| Formula | Space group | System | Functional | Cell volume per atom [Å³ per atom] | expt. |
|---|---|---|---|---|---|
| hexagonal Pt2Si | P63/mmc | under 20 GPa | MACE-MPA-0 (machine-learned potential) | 13.8 | Pt2Si (I4/mmm) at ambient pressure: volume = 15.49 Å³/atom (diffraction) |
| rhombohedral HgZnSSe | R3m | - | CHGNet 0.3.0 (machine-learned potential) | 25.3 | - |
| tetragonal TlPbI2Br | P4/mmm | under 1.5 GPa | PET-MAD-S 1.6 (machine-learned potential) | 43.1 | - |
| cubic RuSi2 | Fm-3m | - | r2SCAN | 14.9 | - |
| rhombohedral Al2O3 | R-3 | +1% uniaxial strain parallel to [0001] | MACE-MPA-0+D3(BJ) (machine-learned potential) | 9.1 | unstrained Al2O3 (R-3c): volume = 8.47 Å³/atom (diffraction) |
| hexagonal PbSnSSe | P-6m2 | under 0.5 GPa | r2SCAN+rVV10 | 34.3 | - |
| tetragonal ordered Mg0.75Zn0.25O | P4/mmm | - | PBE+D3(BJ) | 9.6 | - |
| rhombohedral BaTiO3 | - | - | LDA | 12.4 | volume = 12.84 Å³/atom (diffraction) |
| AuAg9In2 | Cmmm | +0.8% uniaxial strain along [100] | PET-MAD-S 1.6 (machine-learned potential) | 18.1 | - |
| rhombohedral SnGe4S3Te2 | R3m | - | rev-vdW-DF2 | 24.1 | - |
| hexagonal W3AlC2 | P63/mmc | ε_biax = +1.5% in the (0001) plane | MACE-MPA-0 (machine-learned potential) | 12.4 | - |
| periclase (MgO) | - | under 6 GPa | PET-OMAD-S (machine-learned potential) | 9.1 | MgO (Fm-3m) at ambient pressure: volume = 9.35 Å³/atom (300 K, diffraction) |
| orthorhombic Co3Ni2Si10 | Immm | - | PBEsol | 12.6 | - |
| NiAuAg6In4 | Cm | - | LDA | 17.2 | - |
| cubic TiC | - | - | PBEsol | 9.9 | volume = 10.13 Å³/atom (diffraction) |
| trigonal ordered ZnS0.5Se0.5 | P3m1 | - | LDA | 20.0 | - |
| monoclinic Na4SnO3 | Cc | - | r2SCAN | 16.5 | - |
| orthorhombic CsGaOSe | Pmm2 | under 2 GPa | SevenNet-l3i5 (machine-learned potential) | 24.7 | - |
| trigonal CoAg2Cu5 | P3m1 | -1.5% uniaxial strain parallel to [1-100] | PBE | 13.4 | - |
| ErNbO4 | I-4m2 | - | PET-OMat-S (machine-learned potential) | 14.9 | - |
| rhombohedral graphite (C) | R-3m | C2/m before relaxation | GFN1-xTB (tight binding) | 8.5 | volume = 8.74 Å³/atom (diffraction) |
| ZrTe2 | P-3m1 | +1.5% biaxial strain in the (0001) plane | PBE+D3(BJ) | 29.0 | - |
| ZrTi2MoN4 | R3m | +3.6% biaxial strain in the (10-10) plane | PET-MAD-S 1.6 (machine-learned potential) | 10.7 | - |
| 4H-ZnS | - | - | PBE | 20.2 | volume = 19.81 Å³/atom (4-layer polytype, diffraction) |